DFT results

Ca1 O3 Sn2 in Pnma, No. 62 / DFT-HSE06 / computed Eg (direct): 2.18 eV / computed energy gap including spin-orbit interaction: 2.10 eV
Cl2 Cs2 I4 Tc1 in I4/mmm, No. 139 / DFT-HSE06 / computed Eg (direct): 1.95 eV / computed energy gap including spin-orbit interaction: 1.78 eV
2H-MoS2 / DFT-HSE06 / computed Eg (direct): 2.12 eV / computed energy gap including spin-orbit interaction: 1.43 eV
In1 Rb1 Te1 in Cmcm, No. 63 / HSE06+D3 / computed Eg (direct): 0.40 eV / computed energy gap including spin-orbit interaction: 0.26 eV / theoretical density: 4.95 g/cm^3 / formation energy ΔEcp relative to the most competing phases: 19 meV atom⁻¹
kesterite Cu2BeSnS4 / DFT-HSE06 / computed Eg (direct): 1.74 eV / computed energy gap including spin-orbit interaction: 1.74 eV
TiSiO4 in I41/amd, no spin / DFT-r2SCAN / computed Eg (direct): 3.18 eV
Mg1 Sb2 Te4 in R-3m, No. 166 / DFT-HSE06 / computed Eg (direct): 0.77 eV
ilmenite-type MnGeO3 in R-3 / r²SCAN+U+rVV10 / computed Eg (direct): 2.65 eV / computed energy gap including spin-orbit interaction: 2.55 eV
Mo2 O8 Zr1 in C2/m, No. 12 / DFT-HSE06 / computed Eg (direct): 4.56 eV / computed energy gap including spin-orbit interaction: 4.51 eV
cubic MoF6 / HSE06+D3 / computed Eg (direct): 6.36 eV / theoretical density: 2.71 g/cm^3 / formation energy ΔEcp relative to the most competing phases: 24 meV atom⁻¹ [experiment: density 2.88 g/cm³ (cubic, 278 K)]
ordered Hf0.5Zr0.5O2 in P-1, No. 2 / DFT-HSE06 / computed Eg (direct): 5.44 eV / computed energy gap including spin-orbit interaction: 5.38 eV
As1 In3 Se4 Zn1 in P1, No. 1 / DFT-HSE06 / computed Eg (direct): 1.67 eV
B3 In1 O6 in C2, No. 5 / DFT-HSE06 / computed Eg (direct): 5.59 eV
Cd3Te2Se in Cc / DFT-HSE06 / computed Eg (direct): 1.47 eV
Mo1 O8 V2 in Cmm2, No. 35 / DFT-HSE06 / computed Eg (direct): 2.61 eV / computed energy gap including spin-orbit interaction: 2.12 eV
Cl1 O3 Sc1 Se1 in Pnma, No. 62 / DFT-HSE06 / computed Eg (direct): 5.58 eV
Al1 Sb1 Te1 Zn1 in P3m1, No. 156 / DFT-HSE06 / computed Eg (direct): 1.51 eV / computed energy gap including spin-orbit interaction: 1.30 eV
Ca1 Mg1 S2 in R-3m, No. 166 / DFT-HSE06 / computed Eg (direct): 4.71 eV
wurtzite InP in P63mc / DFT-HSE06 / computed Eg (direct): 1.42 eV / computed energy gap including spin-orbit interaction: 1.38 eV [experiment: InP (P63mc): band gap 1.42 eV (nanostructure, 300 K, photoluminescence)]
In10SnS14 in Pm / DFT-HSE06 / computed Eg (direct): 1.85 eV / computed energy gap including spin-orbit interaction: 1.66 eV
SrCa3O4 in Pm-3m / DFT-HSE06 / computed Eg (direct): 5.02 eV / theoretical density: 3.83 g/cm^3 / formation energy ΔEcp relative to the most competing phases: 41 meV atom⁻¹
half-Heusler LiZnN / DFT-r2SCAN / computed Eg (direct): 1.04 eV [experiment: band gap 1.91 eV (at an unstated temperature)]
Cd2 Hg1 S1 Se2 in Cmc2_1, No. 36 / HSEsol / computed Eg (direct): 1.11 eV / theoretical density: 6.33 g/cm^3 / formation energy ΔEcp relative to the most competing phases: 19 meV atom⁻¹
thortveitite-type Y2Si2O7 / DFT-HSE06 / computed Eg (direct): 6.60 eV / computed energy gap including spin-orbit interaction: 6.60 eV
Al6 Mg4 O12 S1 in I-43m, No. 217 / DFT-HSE06 / computed Eg (direct): 5.53 eV
Ga1 P1 S2 Se2 in P222, No. 16 / DFT-HSE06 / computed Eg (direct): 2.82 eV / computed energy gap including spin-orbit interaction: 2.57 eV
Cd1 K2 Sn1 Te4 in I-42m, No. 121 / DFT-HSE06 / computed Eg (direct): 1.69 eV / computed energy gap including spin-orbit interaction: 1.31 eV
B1 MnO / DFT-HSE06 / computed Eg (direct): 3.61 eV / theoretical density: 5.43 g/cm^3 / formation energy ΔEcp relative to the most competing phases: 28 meV atom⁻¹ [experiment: density 5.37 g/cm³ (cubic, 298 K)]
BiInTe in Pbam / DFT-HSE06 / computed Eg (direct): 0.77 eV / computed energy gap including spin-orbit interaction: 0.25 eV
HfB2O5 in P21/c / DFT-HSE06 / computed Eg (direct): 6.42 eV
N1 O4 Y1 in Pcca, No. 54 / DFT-HSE06 / computed Eg (direct): 4.63 eV
ordered Ba0.5Sr0.5O in R-3m, No. 166 / r²SCANh / computed Eg (direct): 3.80 eV / theoretical density: 5.60 g/cm^3 / formation energy ΔEcp relative to the most competing phases: 23 meV atom⁻¹